First-principles data

Formula, Space group, System, Functional, Remark, Result, experiment
Al5GaN6, No. 156, -, HSE06@PBE, -, computed min. direct gap 4.585 eV, -
Cs2BrI, P4/mmm, -, DFT-PBE, -, ΔE_f -1.73 eV per atom, -
NbTaTiC3, No. 107, "(001) biaxial strain, ε = -1.6%", CHGNet 0.3.0 (machine-learned potential), -, strain energy 7.111 meV per atom; avg. in-plane stress (+ = tension) -6.869 GPa, -
GeO, No. 64, -, DFT (r2SCAN), -, electron effective mass m* 0.39 m₀, -
Sr2BiTaO6, R-3, -, PBE0@PBE, -, computed E_gap 4.25 eV, -
AlInScN3, No. 156, -, DFT (LDA), -, volume 10.5 Å³/atom, -
Cu2Ni2N, No. 123, "+1.6% strain along [110], no Poisson relaxation", DFT-PBEsol, -, mean distance to the closest neighbouring atom 2.015 Å; minimum first-shell coordination distance d_min of Ni 1.821 Å; largest Ni–ligand distance in the first coordination shell 2.709 Å, -
PbI2, No. 136, -, PBE0@PBE, -, computed E_gap 3.18 eV, "PbI2 (hexagonal, P-3m1): band gap 2.3 eV (300 K, direct)"
Ni7Fe, No. 65, +2.4% axial strain in the [001] direction, DFT-PBEsol, -, density of states within about 0.2 eV of the Fermi energy 1.282 states/eV per atom; spin polarisation near the Fermi level -72.68 %; maximum local spin moment 2.756 Bohr magnetons; strain energy 4.779 meV per atom; uniaxial normal stress (compression negative) 5.804 GPa, -
Ca2MgH4P2O10, P-1, -2% biaxial strain in the (001) plane, DFT-PBEsol, -, strain energy 5.406 meV per atom; avg. in-plane stress (+ = tension) -4.204 GPa, -
CdLu2Se4, No. 227, -, DFT-PBE, -, harmonic average of the effective mass of holes over crystal directions 0.289 m₀, -
Bi3Ni4Sb, No. 164, ordered P-3m1 structure with 25% unlike-atom pairs, WC, doubtful: it includes the strain energy of another functional's geometry, configurational energy (P-6m2 ordering taken as zero) 0.241 meV per atom, -
MoVTaO8, No. 8, "(100) biaxial strain, ε = -3%", PET-OMat-S (machine-learned potential), -, volume 13.2 Å³/atom, -
Mg4SnO5, R-3m, -, DFT-PBE, -, ΔE_f -2.23 eV per atom, -
SnSi5Ge6, Pm, +0.8% uniaxial strain along [100], GLLB-SC, -, harmonic average of the effective mass of holes over crystal directions 0.141 m₀, -
GeFe2O4, No. 227, "(111) biaxial strain, ε = +0.75%", DFT-PBEsol, -, volume 10.4 Å³/atom, unstrained GeFe2O4 (Fd-3m): volume 10.63 Å³/atom (diffraction)
GaSe, -, "atomically thin sheet, uniaxial Δa/a_0 = +1.6%, with a the shortest lattice vector", DFT-PBEsol, -, conduction band minimum below the vacuum level 3.89 eV, -
HgMg2Se3, P-3m1, -, DFT-PBE, -, ΔE_f -0.79 eV per atom, -
pyrite-type HAlO2, -, +1.6% axial strain in the [001] direction, SCAN, -, volume 6.7 Å³/atom, unstrained HAlO2 (Pnma): volume 7.38 Å³/atom (diffraction)
BiSr3NaO6, No. 167, -, DFT-PBE, -, volume 15.9 Å³/atom, -
VHfO4, No. 115, -, DFT-PBE, -, calculated density 7.800 g/cm3; lattice parameter a 3.476 Å; c-axis length 5.170 Å; average distance from the V site to its 4 nearest neighbors 1.952 Å, -
HfNb3N4, Imm2, +1% biaxial strain in the (100) plane, DFT-PBE, -, density of states within about 0.2 eV of the Fermi energy 0.353 states/eV per atom; strain energy 4.282 meV per atom; avg. in-plane stress (+ = tension) 6.063 GPa, -
SnAl2PbO6, No. 146, -, PBE0@PBE, -, computed E_gap 3.18 eV, -
AlPS4, I222, -, PBE+D3(BJ), -, ΔE_f -0.65 eV per atom, -
NaP2BiSe6, No. 4, -, PET-OMat-S (machine-learned potential), -, bulk modulus K 17 GPa, -
TaMoS4, P-6m2, +1% biaxial strain in the (0001) plane, PBE+D3(BJ), -, density of states within about 0.2 eV of the Fermi energy 0.392 states/eV per atom; strain energy 2.656 meV per atom; avg. in-plane stress (+ = tension) 2.588 GPa, -
SnSiGe2, No. 156, at 1.5 GPa, DFT-PBE, -, lattice parameter a 4.117 Å; c-axis length 6.835 Å; calculated density 4.834 g/cm3; mean distance to the closest neighbouring atom 2.475 Å; minimum first-shell coordination distance d_min of Sn 2.588 Å; largest Sn–ligand distance in the first coordination shell 2.666 Å, -
CdZn4S5, R3m, +2.4% biaxial strain in the (10-10) plane, DFT-PBEsol, -, harmonic average of the effective mass of holes over crystal directions 0.502 m₀; strain energy 8.522 meV per atom; avg. in-plane stress (+ = tension) 2.933 GPa, -
GaInCu2O4, No. 10, -1% axial strain in the [100] direction, DFT (LDA), -, strain energy 0.726 meV per atom; uniaxial normal stress (compression negative) -1.771 GPa, -
AlGaCoPd, No. 99, -, PET-OMat-S (machine-learned potential), -, volume 13.3 Å³/atom, -
Mo4SeTe7, No. 156, -, HSE06@PBE, -, computed E_gap 0.89 eV, -
MoTe2, -, "atomically thin sheet, in-plane uniaxial ε = -0.75%, ⊥ shortest lattice translation", DFT-PBE, doubtful, density of states within about 0.2 eV of the Fermi energy 0.202 states/eV per atom, -